First-principles data

BeSe2 (P63/mmc), 2 GPa / rMS-RPBEl / atomic volume 18.8 Å3/atom
Mn3Pd3Pt2Ni2 (P4mm) / r2SCAN / atomic volume 14.0 Å3/atom
PtZr3S6Se2 (R-3m) / r2SCANh / atomic volume 23.3 Å3/atom
La4Ag2InGa (R-3m) / BEEF-vdW / atomic volume 29.2 Å3/atom
CsAsO2 (caesium metaarsenite) (P3121) / rMS-RPBEl / atomic volume 27.1 Å3/atom
BaBi (P63/mmc) / PBEsol / atomic volume 43.5 Å3/atom
TiPt2Al5 (I4/mmm) / vdW-DF-cx / atomic volume 15.1 Å3/atom
Cr6InP (Pm-3) / PBEsol / atomic volume 12.1 Å3/atom
N (P42/mnm) / LDA / atomic volume 16.4 Å3/atom
gamma′-trinickel aluminide (Pm-3m) / HSE03 / atomic volume 11.1 Å3/atom
Ti7Ni6 (R-3m) / EAM (force field) / atomic volume 14.2 Å3/atom
MnFe2In3 (Cmmm) / PBEsol / atomic volume 16.0 Å3/atom
Mg2PdAl (P63/mmc) / PET-OMat-S (machine-learned potential) / atomic volume 18.3 Å3/atom
wurtzite ZnSe (P63mc) / r2SCAN-L / atomic volume 22.9 Å3/atom [experiment: volume 22.39 Å³/atom (diffraction)]
Ba2FeNbO6 (barium ferroniobate) (Fm-3m) / PBEsol (remark: not the ground state) / atomic volume 13.1 Å3/atom
ZrTi2Pt3Si3 (P3m1), -2% biaxial strain in the (0001) plane / PBEsol / atomic volume 16.9 Å3/atom
In8N3As4Bi (P3m1) / r2SCAN / atomic volume 24.3 Å3/atom
VMn8 (I4/mmm) / PET-OMat-S (machine-learned potential) / atomic volume 11.3 Å3/atom
Ta2MoWSi2C6 (Cm) / PBEsol / atomic volume 12.2 Å3/atom
Pt2NiAgAl6 (P3m1) / optPBE-vdW / atomic volume 16.2 Å3/atom
Cs2TlScCl6 (P4/mmm) / PET-OMAD-S (machine-learned potential) / atomic volume 32.2 Å3/atom
CrMn8 (I4/mmm) / GAM (remark: doubtful: a missing or small moment may come from starting with too little spin, or none) / atomic volume 10.7 Å3/atom
AlB5N3As3 (Amm2) / r2SCAN+rVV10 / atomic volume 13.5 Å3/atom
ScAgCr2O8 (I-4m2), 12 GPa / r2SCAN / atomic volume 11.4 Å3/atom